First-principles data

HSE06 run on MgCd₂Zn₃O₆ [#6], Hg-on-Cd substitution (site 1 of 2), sublattice concentration 1/4 finished: theoretical max. energy gap near E_F = 1.538 eV, theoretical energy gap between occupied and unoccupied states = 1.538 eV
WC run on La₃AgO₆ [#10] finished: theoretical max. energy gap near E_F = 1.970 eV, theoretical energy gap between occupied and unoccupied states = 1.033 eV
TASK run on CaSiN2 [Pna21], Ge substituting for N (site 2 of 2), 1 in 16 finished: theoretical max. energy gap near E_F = 1.832 eV, theoretical energy gap between occupied and unoccupied states = 1.201 eV [observed: undoped CaSiN2 (Pbca): optical gap 4.5 eV (at an unstated temperature, by diffuse reflectance)]
B3LYP run on InAlPAs [#24] finished: theoretical max. energy gap near E_F = 2.363 eV, theoretical energy gap between occupied and unoccupied states = 2.363 eV